Simulation summary

ScGaTe₃ in P3m1; DFT-LDA; mean density of states in a window of roughly ±0.2 eV centred on E_F 0.325 states/eV per atom
SRO (SrRuO₃) in I4/mcm, -2.4% isotropic strain within the (100) plane; GGA-PBEsol; magnetic moment per atom 0.3 μB per atom; vs experimental value: SrRuO3 (Pnma): net moment = 0.324 μB/atom (roughly, extrapolated to 0 K, by SQUID magnetometry, on a single crystal)